## VAsO₅ (Pmn2₁, No. 31), ε_biax = -2.25% in the (001) plane
PBE+D3(BJ) results
E(ε) − E(0): 2.981 meV atom⁻¹
average in-plane stress (σxx + σyy)/2 (tensile > 0): -1.398 GPa

## indium gallium aluminum nitride (InGa₆AlN₈) (Cm, No. 8), uniaxial strain ∥ [100]: -1.5%
PBEsol+D3(BJ) results
mh* (harmonic average over directions): 0.550 m₀

## gallium aluminum phosphide (Ga₄Al₃P₇) (R3m, No. 160), ε_biax = +2% in the (0001) plane, all other strains zero
AM05 results
calculated smallest valence-to-conduction band gap at the same k-point: 1.374 eV

## magnesium zinc oxide (Mg₂ZnO₃) (P6₃/mmc, No. 194)
r2SCAN+rVV10 results
calculated smallest valence-to-conduction band gap at the same k-point: 3.049 eV

## GaAl5Sb3As3 (Pm), +1% uniaxial strain along [001]
DFT-PBE results
calculated smallest valence-to-conduction band gap at the same k-point: 0.579 eV

## Co₃Pt₂Ni₃ intermetallic (P4̄m2, No. 115), ε_biax = +1.6% in the (001) plane, all other strains zero
DFT (LDA) results
density of states within about 0.2 eV of the Fermi energy: 1.329 states/eV per atom
spin polarization ratio near the Fermi energy: -56.71 %
maximum site-projected spin moment: 1.672 Bohr magnetons
E(ε) − E(0): 9.051 meV atom⁻¹
average in-plane stress (σxx + σyy)/2 (tensile > 0): 7.978 GPa

## ordered Sc₀.₈In₀.₂N (Immm, No. 71), uniaxial strain ∥ [001]: +2.4%
DFT (r2SCAN) results
unit-cell edge length a: 3.212 Å
b lattice parameter: 4.510 Å
unit-cell parameter c: 16.41 Å
mass density: 5.095 g/cm³
avg. NN distance rNN: 2.249 Å
shortest N–neighbor distance in the first coordination shell: 2.239 Å

## W₂IrNi intermetallic (Pmmm, No. 47), lattice parameters set to W₂CoNi values
DFT-PBE results
density of states within about 0.2 eV of the Fermi energy: 0.637 states/eV per atom
avg. Fermi velocity vF: 4.128 10⁵ m/s
direction-averaged ωp: 5.572 eV
⟨ρλ⟩ (orientational average): 9.220 10⁻¹⁶ Ω m²

## Cu (Im3̄m, No. 229)
PBE+D3(BJ) results
density of states within about 0.2 eV of the Fermi energy: 0.303 states/eV per atom
avg. Fermi velocity vF: 10.95 10⁵ m/s
energy relative to fcc: 34.11 meV atom⁻¹

## barium zirconium sulfide (Ba₂ZrS₄) (I4/mmm, No. 139), ε_biax = +0.5% in the (001) plane
DFT-PBEsol results
unit-cell edge length a: 4.959 Å
unit-cell parameter c: 15.61 Å
mass density: 4.274 g/cm³
avg. NN distance rNN: 2.665 Å
shortest Zr–neighbor distance in the first coordination shell: 2.479 Å
maximum first-shell Zr–neighbour separation r_max: 2.555 Å
lab value: unstrained Ba2ZrS4 (I4/mmm): a = 4.854, c = 15.911 Å (single crystal, 100 K, single-crystal X-ray diffraction)

## ZrSi2O6 (C2), +1.2% uniaxial strain along [010]
DFT-PBEsol results
unit-cell edge length a: 9.899 Å
b lattice parameter: 4.954 Å
unit-cell parameter c: 5.800 Å
mass density: 2.844 g/cm³
avg. NN distance rNN: 1.668 Å
shortest Zr–neighbor distance in the first coordination shell: 1.935 Å

## ordered PbS₀.₅Te₀.₅ (Pmm2, No. 25), ε_biax = +3% in the (100) plane
DFT (r2SCAN) results
electron band mass: 0.15 m₀